{"formula": "bismuth sulfochloride", "sg": "P3m1, #156", "xc": "HSE06+D3", "theoretical bandgap energy [eV]": 2.38, "experimental value": "BiSCl (Pnma): band gap = 1.89 eV (experimental value quoted from Springer Materials)"}